Calculated properties

Formula	Space group	Case	Method	Remark	Result	measured
MgCd2Zn2O5	#21	-	DFT (PBEsol)	-	effective mass of electrons 0.12 m₀	-
Hf2NiRh	#123	-	HSE06 hybrid DFT	doubtful	mean magnitude of the group velocity on the Fermi surface 6.844 10⁵ m/s	-
V2O5	#55	at the lattice parameters of Ta2O5	DFT (PBEsol)	-	calculated minimum direct band gap 1.306 eV	unstrained V2O5 (Pmmn): smallest direct gap = 2.3 eV (powder, diffuse reflectance)
Al2B5N4P3	R3m	-	r²SCAN+rVV10	-	formation energy per atom -0.51 eV atom⁻¹	-
TaZrW2C4	#10	-	DFT (PBEsol)	-	average volume per atom 10.9 Å³/atom	-
SnPb2Si13	P-42m	-1.2% biaxial strain in the (001) plane	DFT (PBEsol)	-	E(ε) − E(0) 2.740 meV per atom; mean in-plane normal stress in the tension-positive convention -1.619 GPa	-
HfTa2Si2	P4/mbm	-	DFT-LDA	doubtful: it includes the strain energy of another functional's geometry	formation energy per atom -0.71 eV atom⁻¹	-
Hg2Zn2SeTe3	#115	-	MACE-MPA-0 (machine-learned potential)	-	frequency of the lowest Γ-point optical mode (negative values denote imaginary frequencies) 21.95 cm-1	-